Simulation summary

Mg8PdAu2 in Immm | PET-OMat-S (machine-learned potential) | lowest Γ-point phonon frequency excluding acoustic modes (imaginary reported as negative) 55.17 cm^-1
gallium aluminum nitride (Ga2AlN3) in C2221, (110)-oriented surface, 8.5-Å-thick slab | DFT (LDA) (remark: doubtful: the gap is so narrow that the bands may be crossed or inverted) | calculated bandgap energy 0.09 eV; vs measured: Ga2AlN3 (alloy, P63mc): band gap 4.09 eV (film, photoluminescence peak)